Simulation summary

With r²SCAN+U, we obtain for LuCoO3 perovskite (Pnma) a V/N of 9.9 A^3/atom. Experimentally, LuCoO3 (Pnma) has a volume of 10.01 Å³/atom (diffraction).
Calculations on Ca3Pt2Au2 (R3) with r2SCAN yield a V/N of 21.7 A^3/atom.
Calculations on the tantalum iridium boride Ta$_4$Ir$_2$B$_{11}$ (No. 164) (no spin) with PBE yield a V/N of 9.7 A^3/atom.
With r2SCAN, we obtain for Ra3CuBeO5 (P21/m) a V/N of 19.2 A^3/atom.
Calculations on the Ti-Fe-Co compound Ti$_3$Fe$_4$Co$_8$ (No. 221) with r2SCAN yield a V/N of 12.6 A^3/atom.
With PBE, we obtain for β-MnO2 (P42/mnm) a V/N of 9.4 A^3/atom. Experiment gives it a volume of 9.21 Å³/atom (diffraction).
Calculations on LiCuFe2Se4 (I-4) with r²SCAN+rVV10 yield a V/N of 21.6 A^3/atom.
Calculations on SiB$_6$O$_{11}$ (No. 5) with r2SCAN yield a V/N of 22.5 A^3/atom.
With r²SCAN+rVV10, we obtain for La$_6$N$_2$TeI$_2$ (No. 12) a V/N of 28.2 A^3/atom.
With HSEsol, we obtain for the cesium gallium hydride Cs$_2$GaH$_3$ (No. 164) a V/N of 25.5 A^3/atom.
Calculations on Mg(IO3)2 (P21) with r2SCAN yield a V/N of 14.9 A^3/atom.
Calculations on the Ca-Pd-Sn compound CaPdSn (No. 62) with r2SCAN yield a V/N of 22.7 A^3/atom.
With PBE, we obtain for the Zr-Zn-Sn compound Zr$_5$ZnSn$_3$ (No. 193) a V/N of 21.5 A^3/atom.
Calculations on the uranium osmium antimonide U$_3$Os$_3$Sb$_4$ (No. 122) with r²SCAN+rVV10 yield a V/N of 22.2 A^3/atom.
With PBE, we obtain for Hf4OsCu3 (P4/mmm) a V/N of 17.2 A^3/atom.
With r²SCAN+rVV10, we obtain for PbTaS2 (P63/mmc) a V/N of 21.6 A^3/atom.
With r²SCAN+rVV10, we obtain for BaSrI4 (P212121) a V/N of 43.5 A^3/atom.
With HSE06, we obtain for Sn$_2$Cs$_3$I$_3$Cl$_4$ (No. 139) a V/N of 42.1 A^3/atom.
With PBE, we obtain for the sodium calcium oxide Na$_2$Ca$_2$O$_3$ (No. 109) a V/N of 17.0 A^3/atom.
Calculations on the radium thorium chloride RaThCl$_6$ (No. 43) with PBE yield a V/N of 49.3 A^3/atom.
Calculations on hexagonal MoU$_2$ with r2SCAN yield a V/N of 18.1 A^3/atom.
Calculations on the Li-In compound Li$_3$In (No. 166) with PBE yield a V/N of 18.4 A^3/atom.
With r2SCAN, we obtain for the uranium iron boride UFeB$_4$ (No. 55) a V/N of 9.6 A^3/atom.
Calculations on the iron zirconium fluoride FeZrF$_6$ (No. 2) with r²SCAN+U yield a V/N of 15.4 A^3/atom.
With r2SCAN, we obtain for Cs4LaTaP4 (I222) a V/N of 40.1 A^3/atom.
With r2SCAN, we obtain for the silver bismuth chloride Ag$_3$BiCl$_6$ (No. 12) a V/N of 25.5 A^3/atom.
Calculations on Cs2MnI6 (Fm-3m) with r²SCAN+U+rVV10 yield a V/N of 40.2 A^3/atom.
With PBE, we obtain for the potassium nickel arsenide K$_2$NiAs$_2$ (No. 63) a V/N of 28.4 A^3/atom. In experiments on it, the volume is 26.32 Å³/atom (diffraction).
Calculations on CdNaOF (No. 129) with r2SCAN yield a V/N of 12.7 A^3/atom.
Calculations on C$_2$NCl$_5$ (No. 11) with r²SCAN+D4 yield a V/N of 23.7 A^3/atom.
With PBE, we obtain for Sr2ZnMoO6 (I4/m) a V/N of 12.8 A^3/atom. In experiments on it, the volume is 12.46 Å³/atom (diffraction).
Calculations on ZrBa$_2$GeO$_6$ (No. 225) with r2SCAN yield a V/N of 13.2 A^3/atom.